Computed values

With r2SCAN+U, we obtain for FeVO(PO4) (space group P-1) a crystal density of 3.99 g/cc. Calculations on orthorhombic Tl2SrSnS4 (space group P21212, No. 18) with r2SCAN+rVV10 yield a crystal density of 5.65 g/cc and an E_coh of 3.80 eV per atom. With r2SCAN+U, we obtain for tetragonal Li2MnF4 (space group I4/mmm, No. 139) a volume of 11 Å^3/atom. With r2SCAN meta-GGA, we obtain for monoclinic BeSc(OH)5 (space group Cc, No. 9) a r2SCAN-calculated ε_inf of 2.79. Calculations on rhombohedral As2Se3 (space group R-3m, No. 166) with r2SCAN+rVV10 yield a net magnetization of 0.0 Bohr magnetons per atom. With r2SCAN+rVV10, we obtain for cubic La2CdTe4 (space group Fd-3m, No. 227) a shear modulus of elasticity of 11 GPa and an E of 31 GPa. Calculations on hexagonal Pd3Bi2 (space group P-6m2, No. 187) with r2SCAN meta-GGA yield a bulk modulus K of 107 GPa. Calculations on TlNiF4 (space group I41/a) with r2SCAN+U yield a maximum magnetic moment on an individual atom of 2.08 μB, a saturation magnetic polarisation Js of 0.00 T and an energy of the lowest non-ferromagnetic order relative to the ferromagnetic state of -5 meV per magnetic atom. Calculations on tetragonal Sc2Pt (space group I4/mcm, No. 140) with r2SCAN meta-GGA yield a volume of 21 Å^3/atom. Experimentally, Sc2Pt (Pnma) has a volume of 20.24 Å³/atom (diffraction). With r2SCAN meta-GGA, we obtain for orthorhombic MnIr2 (space group Pnma, No. 62) a crystal density of 17.56 g/cc, an E_coh of 6.12 eV per atom and a DOS at the Fermi level of 0.77 per eV per atom. With HSEsol, we obtain for cubic RbSnI3 (space group Pm-3m, No. 221) a net magnetization of 0.0 Bohr magnetons per atom. With DFT (PBEsol), we obtain for tetragonal CoPd2Hg (space group I4/mmm, No. 139) a formation energy from the elements of 0.0 eV per atom. Calculations on monoclinic Rb2Au2ZnAs2 (space group C2/m, No. 12) with r2SCAN meta-GGA yield a volume of 34 Å^3/atom. Calculations on cubic LiMoSe2 (space group F-43m, No. 216) with HSE06 hybrid DFT yield a computed minimum direct energy gap of 1.71 eV. Calculations on CsAg2As (space group I41/amd) with HSEsol yield a computed minimum direct energy gap of 1.39 eV and a crystal density of 5.13 g/cc. With HSE06 hybrid DFT, we obtain for cubic KMgBr3 (space group Pm-3m, No. 221) a computed energy gap of 4.0 eV. Calculations on double perovskite Y2NiRuO6 with r2SCAN+U yield a computed energy gap of 0.4 eV. Calculations on orthorhombic TiCrAs (space group Pnma, No. 62) with r2SCAN meta-GGA yield a formation energy from the elements of -0.7 eV per atom. Calculations on orthorhombic NaLiCrO3 (space group Fddd, No. 70) with r2SCAN+U yield a net magnetization of 0.0 Bohr magnetons per atom. Calculations on tetragonal TlCuSe2 (space group I-42d, No. 122) with DFT (PBE) yield a crystal density of 6.62 g/cc, an E_compound − E_competing phases of -5 meV/atom, an E_coh of 2.93 eV per atom and a DOS at the Fermi level of 0.09 per eV per atom. In experiments on it, the density is 7.11 g/cm³ (chalcopyrite, low-temperature form). Calculations on Ca(NH2)2 (space group I41/amd) with r2SCAN+rVV10 yield a net magnetization of 0.0 Bohr magnetons per atom. Calculations on hexagonal ordered Ba0.25Ca0.75Se (space group P-6m2, No. 187) with r2SCAN meta-GGA yield a crystal density of 4.17 g/cc, an E_compound − E_competing phases of 76 meV/atom and an E_coh of 4.56 eV per atom. Calculations on VNiRu3Be3 (space group R-3m) with r2SCAN meta-GGA yield a crystal density of 8.28 g/cc, an E_coh of 5.24 eV per atom and a DOS at the Fermi level of 0.64 per eV per atom. With r2SCAN meta-GGA, we obtain for SrZn2As2 (space group P-3m1) a crystal density of 5.47 g/cc, an E_compound − E_competing phases of -91 meV/atom and an E_coh of 2.91 eV per atom.